Compound	Space group	Case	Method	Remark	Result	experiment
Re2SiB	Cmcm	-	r2SCAN meta-GGA	-	crystal density 14.62 g/cm^3; cohesive energy (E_coh) 6.67 eV/atom; DOS at the Fermi level 0.491 per eV per atom	-
(011)-oriented orthorhombic barium germanide Ba2Ge surface	Pnma	-	r2SCAN+rVV10	-	surface energy per unit area 0.6 J/m2	-
(111)-oriented CsCl-type PdLu surface	-	-	DFT (PBE)	-	surface energy per unit area 1.2 J/m2	-
(0001)-oriented hexagonal barium zinc silicide BaZnSi surface	P6_3/mmc	-	RPBE	-	dissociative adsorption barrier of gas-phase NH3 (RPBE) 0.30 eV; RPBE activation energy for NH3* dissociation 0.74 eV; ETS for NH3 dissociation in RPBE 0.30 eV; RPBE molecular adsorption energy of NH3 -0.44 eV; RPBE dissociative adsorption energy of NH3 (adjacent fragments) -0.88 eV	-
NaAlH4	I41/a	-	rev-vdW-DF2	-	ΔHf -0.2 eV/atom	formation enthalpy = -115.5 kJ/mol (298 K)
monoclinic SnLi6Ge2O9	C2	-	r2SCAN meta-GGA	-	magnetic moment per atom 0.0 μ_B/atom	-
(01-11)-oriented trigonal gallium oxide Ga2O3 surface	P-3m1	-	r2SCAN+rVV10	perhaps lowered by a distortion	surface energy per unit area 0.5 J/m2	-
Cu: the Cu(111) surface with 1 Cl, 2 O and 1 H added, structure a87f84	-	-	our DFT code (PBEsol)	-	energy relative to the initial configuration -0.54 eV	-
monoclinic ZnCu2GeO4	P2/m	no spin	HSE06+D3	-	ΔHf -1.2 eV/atom	-
B2 OsTi	Pm-3m	-	r2SCAN meta-GGA	-	magnetic moment per atom 0.0 μ_B/atom	-
monoclinic In2O5C	Cm	-	r2SCAN meta-GGA	-	average volume per atom 11 A^3/atom	-
GaSe:Cd,Te ([Cd] = 10^17.3 cm⁻³, [Te] = 10^19.5 cm⁻³) grown at 900 °C with anion share 0.85	-	-	VASP (PBEsol with hybrid band edges)	-	log₁₀(p/cm⁻³) 15.85; log₁₀(compensating charge density/cm⁻³) 17.06; solute supersaturation Δμ -0.372 eV	-
tetragonal intermetallic LiReAl	P4/nmm	-	r2SCAN+rVV10	-	ΔHf -0.2 eV/atom	-
orthorhombic cesium silver zirconium telluride Cs2Ag2ZrTe4	C222	-	r2SCAN+rVV10	-	crystal density 5.52 g/cm^3; cohesive energy (E_coh) 3.59 eV/atom	-
Cs6LaSc(AsO4)4	Pm	-	HSE06 hybrid DFT	-	theoretical energy gap 5.7 eV	-
monoclinic nickel tin germanide Ni4SnGe3	P2_1/m	C interstitial (C_i)	r2SCAN meta-GGA	-	binding energy of a single interstitial C atom -2.87 eV; volume occupied by a single inserted C atom 16.1 Å^3; net spin moment change of the simulation cell after inserting one carbon atom 0.00 Bohr magnetons	-
Si: silicon with 1 B and 3 O added, and 1 Si removed, in charge state −1, structure cee8ff	-	-	our DFT code (PBEsol)	-	energy relative to the initial configuration -0.88 eV	-
Li5Pb2Cl13	P-1	gap: HSE06, wavelength: 589, thickness: 500	r2SCAN with spin-orbit coupling, by independent particles and with the shift to HSE06's gap, at long wavelengths	-	index of refraction n(λ → ∞) at the independent-particle level with spin-orbit effects 1.94; independent-particle birefringence in the long-wavelength limit including SOC 0.056	-
monoclinic intermetallic Pt11Zn5	P2/m	-	r2SCAN meta-GGA	-	crystal density 17.52 g/cm^3; energy relative to the most stable decomposition products 32 meV atom⁻¹; cohesive energy (E_coh) 4.76 eV/atom; DOS at the Fermi level 0.64 per eV per atom	-
molybdomenite (PbSeO3)	-	-	r2SCAN meta-GGA	-	theoretical smallest direct band-gap energy Eg,dir 3.45 eV	band gap = 3.17 eV
cation-first ZnCd3S2Te2/GaSb interface with GaSb under +0% strain	-	-	DFT (PBEsol)	-	absolute value of the barrier strain 1.10 %	-
trigonal magnesium iodide MgI	P-3m1	-	r2SCAN+rVV10	-	crystal density 3.43 g/cm^3; energy relative to the most stable decomposition products 224 meV atom⁻¹; cohesive energy (E_coh) 2.33 eV/atom	-
KGeI3	R-3	-	optB86b-vdW	-	ΔHf -0.8 eV/atom	-
tetragonal Ni2TbB2C	I4/mmm	-	r2SCAN meta-GGA	-	average volume per atom 11 A^3/atom	volume = 10.96 Å³/atom (diffraction)
Ag(100) homoepitaxy under +2% strain at 290 K and a deposition rate of 2 ML/s	-	-	VASP (PBE)	-	terrace diffusion barrier 0.470 eV; barrier for diffusion down a step 0.600 eV; log₁₀ of the surface density of islands in 1/cm² 12.77; exposed seed area fraction after 1 ML of deposition 29.8 %; fraction of atoms incorporated into the seed layer by exchange 0.0 %	-
triclinic Li5O3H	P-1	-	r2SCAN meta-GGA	-	average volume per atom 8 A^3/atom	-
orthorhombic Hg2GeO4	Ccce	-	r2SCAN+rVV10	-	average volume per atom 13 A^3/atom	Hg2GeO4 (Fddd): volume = 14.35 Å³/atom (diffraction)
tetragonal intermetallic Th2Rh2In	P4/mbm	-	DFT (PBE)	-	average volume per atom 23 A^3/atom	-
trigonal Mg7O8H2	P-3m1	-	r2SCAN+rVV10	-	self-trapped hole (STH) binding energy 0.57 eV; depth of the in-gap state of the self-trapped hole 1.51 eV	-
defect chalcopyrite Al2CdTe4	-	-	HSE06 hybrid DFT	-	theoretical smallest direct band-gap energy Eg,dir 2.52 eV	-
omeiite (OsAs2)	-	-	r2SCAN+rVV10	-	theoretical energy gap 0.8 eV	optical gap = 0.9 eV (298 K, diffuse reflectance)
Co2PtCu	R-3m	-	r2SCAN meta-GGA	the magnetic order is undecided	magnetic moment per atom 1.0 μ_B/atom	-